Relaxed structures from a DFT study of interstitial Fe in ZrO2 (P21/c)

They can include metastable forms and reference structures, such as a clean host or a free molecule. Learned potentials proposed many of the starting structures, and made any amorphous part.

A periodic cell (FeO48Zr24, charge +4, atomic moments summing to 3.8 μB), relaxed in r2SCAN with forces of up to 0.28 eV/Å left:
73
Lattice="6.0144 -5.2253 -5.2696 6.0144 5.2253 -5.2696 3.4302 0 10.5104" pbc="T T T"
O 8.483 0.892 -7.052
Zr 10.151 -0.24 -6.735
O 9.028 -1.808 -6.07
O 10.915 1.24 -5.346
O 11.388 -1.311 -5.158
O 6.258 -1.247 -5.21
O 6.347 4.051 -5.16
O 8.097 -3.677 -4.5
O 8.144 1.8 -4.487
Zr 9.935 2.709 -4.156
Zr 9.902 -2.385 -4.146
Zr 7.022 0.233 -3.82
Zr 12.103 0.179 -3.736
Zr 6.567 -4.997 -3.538
O 8.69 -0.898 -3.505
O 5.4 1.344 -2.796
O 5.193 -3.825 -2.653
O 10.51 1.309 -2.742
O 5.965 -1.406 -2.633
O 11.003 -1.364 -2.53
O 5.758 3.875 -2.49
O 7.63 -4.395 -1.862
O 7.647 0.818 -1.843
O 12.834 0.871 -1.83
Zr 4.591 -0.234 -1.747
Zr 14.545 -0.199 -1.564
O 2.512 0.774 -1.63
Zr 9.408 -0.236 -1.53
Zr 6.524 -2.849 -1.065
Zr 6.536 2.396 -1.112
O 8.234 3.471 -0.925
O 8.253 -1.785 -0.843
O 3.061 -1.556 -0.787
O 4.814 1.169 -0.127
O 10.042 1.264 -0.14
O 5.43 -1.318 0.039
Fe 2.57 -0.005 -0.008
O 10.561 -1.271 0.094
O 7.26 -3.515 0.804
O 7.184 1.757 0.781
O 12.35 1.778 0.797
Zr 8.977 -2.393 1.081
Zr 8.961 2.812 1.065
Zr 6.058 0.192 1.518
Zr 11.195 0.229 1.484
O 2.631 -0.782 1.614
O 7.769 -0.878 1.784
O 12.956 -0.825 1.798
O 7.818 4.347 1.795
O 9.701 -3.881 2.526
O 4.449 1.337 2.51
O 9.601 1.357 2.485
O 4.887 -1.351 2.698
O 10.093 -1.316 2.696
O 10.14 3.881 2.713
O 6.771 0.871 3.43
Zr 3.41 -0.168 3.74
Zr 8.5 -0.187 3.69
Zr 5.611 -2.839 4.142
Zr 10.667 -2.716 4.11
Zr 10.7 2.378 4.1
Zr 5.628 2.406 4.16
O 7.329 -1.718 4.42
O 7.406 3.461 4.444
O 4.058 1.253 5.144
O 9.215 1.304 5.113
O 9.158 -3.914 5.185
O 4.517 -1.259 5.35
O 6.355 1.748 6.151
Zr 8.064 -2.382 6.289
Zr 8.053 2.822 6.336
Zr 5.164 0.161 6.754
O 6.958 -0.837 7.086

A periodic cell (FeO48Zr24, atomic moments summing to 2.1 μB), relaxed in r2SCAN with forces of up to 0.18 eV/Å left:
73
Lattice="6.0144 -5.2253 -5.2696 6.0144 5.2253 -5.2696 3.4302 0 10.5104" pbc="T T T"
O 8.513 0.858 -7.067
Zr 10.255 -0.203 -6.783
Zr 7.34 -2.814 -6.376
Zr 7.362 2.403 -6.355
O 9.089 -1.75 -6.077
O 10.942 1.266 -5.381
O 6.27 -1.246 -5.188
O 11.436 -1.24 -5.162
O 6.225 3.959 -5.143
O 8.113 1.773 -4.457
O 8.01 -3.371 -4.324
Zr 9.846 -2.278 -4.149
Zr 6.942 0.253 -3.769
Zr 6.811 -5.025 -3.688
Zr 12.092 0.244 -3.746
O 8.692 -0.768 -3.473
O 5.358 1.343 -2.761
O 5.285 -3.869 -2.725
O 10.529 1.361 -2.746
O 5.892 -1.373 -2.598
O 10.997 -1.336 -2.52
O 5.79 3.869 -2.499
O 7.649 -4.428 -1.796
O 7.663 0.867 -1.81
O 12.845 0.883 -1.826
O 2.54 0.863 -1.743
Zr 4.335 -0.254 -1.61
Zr 9.412 -0.193 -1.533
Zr 14.557 -0.224 -1.543
Zr 6.52 -2.84 -1.137
Zr 6.495 2.39 -1.093
O 8.288 -1.784 -0.877
O 3.093 -1.752 -0.84
O 8.224 3.457 -0.817
O 4.888 1.265 -0.123
O 10.063 1.273 -0.119
O 5.566 -1.339 0.024
O 10.565 -1.261 0.106
Fe 3.344 0.369 0.702
O 7.277 -3.501 0.795
O 7.212 1.744 0.816
O 12.4 1.742 0.801
Zr 3.893 -2.358 1.058
Zr 8.985 -2.39 1.082
Zr 8.957 2.814 1.111
Zr 6.023 0.173 1.511
Zr 11.216 0.224 1.514
O 2.528 -0.963 1.849
O 7.798 -0.89 1.795
O 12.944 -0.864 1.796
O 7.799 4.351 1.811
O 9.655 -3.881 2.505
O 4.403 1.342 2.471
O 9.628 1.342 2.504
O 10.126 -1.348 2.727
O 10.126 3.883 2.747
O 4.962 -1.34 2.769
O 6.779 0.869 3.432
Zr 8.536 -0.209 3.704
Zr 3.382 -0.242 3.781
Zr 5.631 -2.835 4.159
Zr 5.626 2.394 4.152
O 7.361 -1.734 4.426
O 7.346 3.479 4.435
O 9.195 -3.95 5.122
O 4.064 1.251 5.14
O 9.196 1.278 5.125
O 4.525 -1.274 5.398
O 6.365 1.742 6.088
Zr 8.134 -2.392 6.322
Zr 8.095 2.826 6.354
Zr 5.196 0.207 6.801
O 6.934 -0.88 7.043

A periodic cell (FeO48Zr24, charge +1, atomic moments summing to 3 μB), relaxed in r2SCAN with forces of up to 0.15 eV/Å left:
73
Lattice="6.0144 -5.2253 -5.2696 6.0144 5.2253 -5.2696 3.4302 0 10.5104" pbc="T T T"
O 8.534 0.908 -7.073
Zr 10.241 -0.21 -6.773
Zr 7.342 -2.8 -6.366
Zr 7.357 2.419 -6.355
O 9.076 -1.729 -6.058
O 10.932 1.273 -5.363
O 6.274 -1.252 -5.184
O 11.428 -1.253 -5.151
O 6.214 3.951 -5.126
O 8.14 1.754 -4.459
O 8.057 -3.393 -4.346
Zr 9.9 2.767 -4.159
Zr 9.867 -2.323 -4.133
Zr 6.972 0.23 -3.777
Zr 6.791 -5.022 -3.67
Zr 12.106 0.218 -3.733
O 8.709 -0.801 -3.464
O 5.389 1.347 -2.778
O 5.286 -3.863 -2.712
O 10.525 1.334 -2.732
O 5.923 -1.389 -2.593
O 10.999 -1.345 -2.513
O 5.797 3.88 -2.495
O 7.646 -4.401 -1.792
O 2.582 0.878 -1.751
O 7.661 0.857 -1.806
O 12.849 0.878 -1.824
Zr 4.4 -0.23 -1.706
Zr 9.41 -0.209 -1.515
Zr 14.56 -0.225 -1.531
Zr 6.519 -2.839 -1.102
Zr 6.502 2.401 -1.098
O 8.258 -1.768 -0.842
O 3.059 -1.635 -0.761
O 8.227 3.467 -0.827
O 4.842 1.264 -0.112
O 10.065 1.275 -0.118
O 5.44 -1.276 0.076
O 10.559 -1.265 0.113
Fe 3.014 0.187 0.293
O 7.255 -3.48 0.821
O 12.406 1.735 0.788
O 7.21 1.755 0.81
Zr 8.988 -2.39 1.101
Zr 8.974 2.821 1.102
Zr 6.067 0.21 1.528
Zr 11.215 0.23 1.515
O 2.601 -0.926 1.837
O 7.803 -0.86 1.791
O 12.937 -0.869 1.815
O 7.812 4.351 1.815
O 9.668 -3.878 2.526
O 4.45 1.336 2.511
O 9.635 1.353 2.504
O 4.957 -1.344 2.732
O 10.126 -1.338 2.731
O 10.136 3.891 2.749
O 6.799 0.871 3.439
Zr 8.548 -0.201 3.715
Zr 3.391 -0.221 3.767
Zr 5.642 -2.833 4.16
Zr 5.62 2.387 4.161
O 7.37 -1.739 4.416
O 7.346 3.48 4.44
O 9.202 -3.95 5.148
O 9.228 1.281 5.124
O 4.048 1.257 5.16
O 4.534 -1.267 5.385
O 6.374 1.724 6.086
Zr 8.137 -2.407 6.312
Zr 8.086 2.831 6.35
Zr 5.188 0.207 6.799
O 6.941 -0.892 7.034

A periodic cell (FeO48Zr24, charge -2), relaxed in HSE06 with forces of up to 0.17 eV/Å left:
73
Lattice="6.0144 -5.2253 -5.2696 6.0144 5.2253 -5.2696 3.4302 0 10.5104" pbc="T T T"
O 8.493 0.801 -7.085
Zr 10.28 -0.202 -6.811
Zr 7.355 -2.828 -6.351
Zr 7.353 2.367 -6.372
O 9.099 -1.716 -6.077
O 10.973 1.247 -5.402
O 6.25 -1.25 -5.162
O 11.433 -1.24 -5.151
O 6.21 3.91 -5.167
O 8.089 1.756 -4.495
O 8.049 -3.299 -4.36
Zr 9.844 -2.27 -4.152
Zr 6.912 0.255 -3.745
Zr 12.093 0.261 -3.746
O 8.67 -0.765 -3.455
O 10.548 1.374 -2.764
O 5.307 -3.86 -2.748
O 5.36 1.353 -2.74
O 5.845 -1.339 -2.572
O 10.984 -1.294 -2.513
O 5.783 3.867 -2.497
O 2.54 0.949 -1.902
O 7.679 -4.38 -1.815
O 7.68 0.903 -1.828
O 12.864 0.909 -1.847
Zr 4.193 -0.235 -1.506
Zr 9.405 -0.186 -1.545
Zr 14.571 -0.22 -1.541
Zr 6.505 -2.829 -1.162
Zr 6.476 2.385 -1.074
O 3.16 -1.943 -0.986
O 8.281 -1.751 -0.861
O 8.183 3.487 -0.773
O 4.841 1.282 -0.074
O 10.07 1.268 -0.131
O 5.599 -1.357 0.039
O 10.556 -1.264 0.114
O 7.291 -3.519 0.772
O 7.23 1.718 0.791
O 12.395 1.723 0.803
Zr 3.883 -2.319 0.991
Fe 3.375 0.371 0.972
Zr 8.975 -2.396 1.078
Zr 8.936 2.831 1.095
Zr 0.924 0.192 1.524
Zr 5.995 0.163 1.529
Zr 11.218 0.213 1.519
O 7.791 -0.93 1.833
O 12.936 -0.884 1.789
O 7.779 4.334 1.837
O 2.53 -1.079 1.934
O 9.635 -3.885 2.488
O 9.635 1.34 2.495
O 4.464 1.416 2.534
O 10.121 -1.363 2.743
O 10.116 3.887 2.742
O 5.013 -1.349 2.809
O 6.821 0.89 3.423
Zr 3.379 -0.241 3.716
Zr 8.525 -0.234 3.709
Zr 5.63 -2.838 4.161
Zr 5.634 2.396 4.151
O 7.334 3.51 4.44
O 7.351 -1.726 4.462
O 9.205 -3.945 5.101
O 4.077 1.256 5.147
O 9.18 1.255 5.126
O 4.499 -1.284 5.385
O 6.391 1.732 6.029
Zr 8.119 -2.375 6.364
Zr 8.11 2.831 6.351
Zr 5.191 0.226 6.765
O 6.9 -0.878 7.043

A periodic cell (FeO48Zr24, charge +1, net moment 3 μB), relaxed in HSE06:
73
Lattice="6.0144 -5.2253 -5.2696 6.0144 5.2253 -5.2696 3.4302 0 10.5104" pbc="T T T"
O 8.503 0.862 -7.095
Zr 10.206 -0.226 -6.766
Zr 7.304 -2.804 -6.37
Zr 7.324 2.366 -6.398
O 9.041 -1.737 -6.057
O 10.925 1.263 -5.369
O 6.248 -1.27 -5.187
O 11.387 -1.27 -5.145
O 6.242 3.953 -5.135
O 8.132 1.73 -4.499
O 8.084 -3.496 -4.427
Zr 9.848 -2.374 -4.158
Zr 9.868 2.797 -4.185
Zr 6.967 0.219 -3.789
Zr 12.083 0.21 -3.74
Zr 6.742 -5.021 -3.607
O 8.67 -0.869 -3.461
O 5.392 1.34 -2.8
O 10.51 1.342 -2.764
O 5.265 -3.854 -2.703
O 5.894 -1.378 -2.583
O 10.97 -1.352 -2.521
O 5.766 3.878 -2.486
O 7.641 -4.367 -1.811
O 2.591 0.918 -1.842
O 7.67 0.87 -1.847
O 12.827 0.873 -1.839
Zr 4.416 -0.211 -1.678
Zr 9.396 -0.223 -1.537
Zr 14.543 -0.22 -1.548
Zr 6.492 -2.833 -1.086
Zr 6.51 2.393 -1.103
O 3.075 -1.738 -0.86
O 8.225 -1.748 -0.824
O 8.214 3.495 -0.82
O 4.918 1.266 -0.152
O 10.065 1.267 -0.146
Fe 2.57 -0.004 -0.009
O 5.422 -1.285 0.07
O 10.538 -1.273 0.101
O 7.246 -3.496 0.806
O 7.239 1.737 0.787
O 12.378 1.742 0.78
Zr 8.968 -2.397 1.082
Zr 8.969 2.832 1.082
Zr 6.06 0.213 1.502
Zr 11.207 0.216 1.492
O 2.553 -0.925 1.825
O 7.776 -0.88 1.794
O 12.933 -0.876 1.801
O 7.791 4.34 1.82
O 9.661 -3.888 2.512
O 4.468 1.331 2.485
O 9.633 1.345 2.475
O 4.927 -1.344 2.712
O 10.093 -1.349 2.718
O 10.121 3.887 2.739
O 6.798 0.878 3.405
Zr 3.382 -0.218 3.724
Zr 8.519 -0.217 3.695
Zr 5.62 -2.835 4.142
Zr 5.62 2.386 4.142
O 7.343 -1.736 4.418
O 7.35 3.482 4.437
O 4.051 1.259 5.13
O 9.216 1.263 5.1
O 9.166 -3.947 5.154
O 4.524 -1.266 5.364
O 6.374 1.724 6.044
Zr 8.096 -2.4 6.311
Zr 8.079 2.825 6.328
Zr 5.192 0.211 6.77
O 6.947 -0.864 7.035

A periodic cell (FeO48Zr24, charge -2, net moment 2 μB), relaxed in DD-RSH-CAM:
73
Lattice="6.0144 -5.2253 -5.2696 6.0144 5.2253 -5.2696 3.4302 0 10.5104" pbc="T T T"
O 8.497 0.803 -7.107
Zr 10.265 -0.192 -6.791
Zr 7.352 -2.819 -6.359
Zr 7.362 2.355 -6.381
O 9.083 -1.701 -6.064
O 10.98 1.27 -5.404
O 6.235 -1.258 -5.172
O 11.42 -1.207 -5.141
O 6.192 3.917 -5.145
O 8.084 1.749 -4.518
O 8.047 -3.332 -4.393
Zr 9.858 -2.256 -4.16
Zr 6.924 0.253 -3.761
Zr 12.091 0.282 -3.748
O 8.672 -0.775 -3.445
O 5.386 1.349 -2.781
O 10.574 1.377 -2.76
O 5.284 -3.85 -2.737
O 5.861 -1.346 -2.583
O 10.972 -1.314 -2.501
O 5.752 3.864 -2.481
O 7.705 0.924 -1.862
O 12.882 0.936 -1.862
O 7.68 -4.367 -1.846
O 2.537 0.914 -1.823
Zr 4.258 -0.252 -1.515
Zr 9.408 -0.183 -1.547
Zr 14.55 -0.228 -1.533
Zr 6.508 -2.826 -1.155
Zr 6.509 2.388 -1.096
O 3.142 -1.941 -0.996
O 8.284 -1.743 -0.851
O 8.171 3.535 -0.69
O 10.089 1.272 -0.145
O 4.973 1.377 -0.143
O 5.637 -1.366 0.021
O 10.549 -1.269 0.126
O 7.32 -3.548 0.745
O 7.276 1.685 0.773
O 12.413 1.706 0.776
Fe 3.345 0.425 0.884
Zr 3.84 -2.271 0.962
Zr 8.977 -2.397 1.072
Zr 8.933 2.827 1.126
Zr 6.011 0.167 1.502
Zr 11.232 0.211 1.505
Zr 0.818 0.155 1.575
O 7.776 -0.959 1.844
O 12.932 -0.897 1.804
O 7.756 4.313 1.883
O 2.483 -1.079 2.043
O 9.665 -3.892 2.484
O 9.657 1.33 2.481
O 4.454 1.376 2.482
O 10.102 -1.361 2.742
O 4.974 -1.316 2.82
O 10.096 3.883 2.769
O 6.819 0.908 3.397
Zr 8.519 -0.235 3.698
Zr 3.355 -0.267 3.768
Zr 5.629 -2.832 4.149
Zr 5.631 2.38 4.143
O 7.334 -1.703 4.476
O 7.311 3.512 4.469
O 9.215 -3.959 5.102
O 4.096 1.254 5.134
O 9.184 1.251 5.102
O 4.496 -1.288 5.422
O 6.39 1.707 6.037
Zr 8.113 -2.373 6.355
Zr 8.09 2.816 6.353
Zr 5.202 0.21 6.796
O 6.901 -0.895 7.066

A periodic cell (FeO48Zr24, charge +1, net moment 3 μB), relaxed in DD-RSH-CAM with forces of up to 0.14 eV/Å left:
73
Lattice="6.0144 -5.2253 -5.2696 6.0144 5.2253 -5.2696 3.4302 0 10.5104" pbc="T T T"
O 8.513 0.879 -7.119
Zr 10.198 -0.224 -6.763
Zr 7.306 -2.791 -6.372
Zr 7.331 2.36 -6.398
O 9.03 -1.714 -6.038
O 10.94 1.266 -5.375
O 6.233 -1.273 -5.181
O 11.373 -1.266 -5.134
O 6.218 3.943 -5.122
O 8.143 1.707 -4.518
O 8.096 -3.499 -4.449
Zr 9.842 -2.367 -4.158
Zr 9.867 2.784 -4.183
Zr 6.976 0.216 -3.792
Zr 12.094 0.21 -3.74
Zr 6.739 -5.021 -3.602
O 8.659 -0.886 -3.437
O 5.406 1.336 -2.811
O 10.529 1.335 -2.774
O 5.268 -3.856 -2.709
O 5.89 -1.376 -2.577
O 10.953 -1.35 -2.509
O 5.753 3.882 -2.475
O 7.685 0.894 -1.874
O 12.848 0.897 -1.863
O 7.651 -4.348 -1.83
O 2.59 0.93 -1.845
Zr 4.419 -0.211 -1.683
Zr 9.389 -0.224 -1.535
Zr 14.541 -0.227 -1.543
Zr 6.493 -2.833 -1.088
Zr 6.517 2.393 -1.104
O 3.062 -1.734 -0.838
O 8.206 -1.724 -0.801
O 8.202 3.519 -0.802
O 4.941 1.275 -0.164
O 10.082 1.269 -0.158
Fe 2.571 -0.004 -0.009
O 5.406 -1.289 0.083
O 10.521 -1.276 0.112
O 7.262 -3.52 0.781
O 7.262 1.713 0.761
O 12.397 1.718 0.756
Zr 8.962 -2.394 1.082
Zr 8.966 2.835 1.084
Zr 6.062 0.22 1.498
Zr 11.213 0.217 1.49
O 2.554 -0.937 1.828
O 7.755 -0.904 1.818
O 12.918 -0.901 1.828
O 7.777 4.316 1.846
O 9.676 -3.883 2.499
O 4.481 1.331 2.472
O 9.65 1.343 2.463
O 4.912 -1.349 2.725
O 10.074 -1.342 2.728
O 10.108 3.888 2.752
O 6.812 0.903 3.379
Zr 3.377 -0.216 3.721
Zr 8.509 -0.217 3.694
Zr 5.626 -2.838 4.142
Zr 5.622 2.384 4.14
O 7.327 -1.713 4.444
O 7.327 3.505 4.463
O 9.182 -3.943 5.141
O 4.064 1.26 5.113
O 9.23 1.259 5.089
O 4.51 -1.267 5.38
O 6.386 1.7 6.026
Zr 8.095 -2.4 6.312
Zr 8.071 2.826 6.329
Zr 5.197 0.21 6.773
O 6.938 -0.884 7.054
